Crystal  Symmetry  Case  Functional  Remark  Result  expt.
GdSO5H  #14  absolute temperature 300 K  r2SCAN  -  phonon frequency at which cumulative κ_lat reaches 50% of the total 52 1/cm; phonon frequency at which cumulative κ_lat reaches 90% of the total 160 1/cm  -
MgMoO4·H2O  #2  -  r2SCAN  -  volume per atom 11.8 A^3/atom  volume = 11.79 Å³/atom (diffraction)
Pb2NbO2(SeO3)2Cl  P21  -  r2SCAN  -  elastic stiffness constant C11 38.7 GPa; elastic stiffness constant C12 23.0 GPa; elastic stiffness constant C13 24.5 GPa; elastic stiffness constant C22 101 GPa; elastic stiffness constant C23 15.4 GPa; elastic stiffness constant C33 94.6 GPa  -
PtP2S6  #5  electron transport  r²SCAN with spin–orbit coupling  The undoped crystal's own electrons and holes change the coefficient by 10 μV/K or more up to 10¹⁸ per cm³ at 900 K, and the second set's often at heavier doping and lower temperature too. Those values hang on the gap, and on giving electrons and holes the same relaxation time. r2SCAN usually makes a gap too narrow. HSE06 gives these bands a gap of 1.85 eV  thermopower at 300 K for a doping level of 1e+18 cm⁻³ -584 μV/K; thermopower at 300 K for a doping level of 1e+19 cm⁻³ -391 μV/K; thermopower at 300 K for a doping level of 1e+20 cm⁻³ -230 μV/K; thermopower at 300 K for a doping level of 1e+21 cm⁻³ -103 μV/K  -
YP3O9  #9  -  r2SCAN  signs depend on the cell's orientation  piezoelectric modulus d11 -0.7 pC/N; piezoelectric modulus d12 -2.2 pC/N; piezoelectric modulus d13 -1.3 pC/N; piezoelectric modulus d15 -1.5 pC/N; piezoelectric modulus d24 4.7 pC/N; piezoelectric modulus d26 1.1 pC/N  -
GaF2  C2/c  -  r2SCAN  -  high-frequency dielectric constant ε_∞ 3.02; lattice contribution to the permittivity ε_latt 20.7; refr. index 1.74; n_max − n_min 0.060; normal-incidence reflectivity from ε_∞ 0.072; α_e 3.84 Å³ per formula unit  -
α-MnSO4  -  absolute temperature 300 K  r²SCAN+U  -  ω at 50% κ_ph accumulation (100 nm grains) 88 1/cm; ω at 90% κ_ph accumulation (100 nm grains) 197 1/cm  -
Mg2PdO4  Cmmm  electrons  HSE06 with spin–orbit coupling  -  thermopower at 900 K for a doping level of 1e+18 cm⁻³ -753 μV/K; thermopower at 900 K for a doping level of 1e+19 cm⁻³ -555 μV/K; thermopower at 900 K for a doping level of 1e+20 cm⁻³ -359 μV/K; thermopower at 900 K for a doping level of 1e+21 cm⁻³ -177 μV/K  -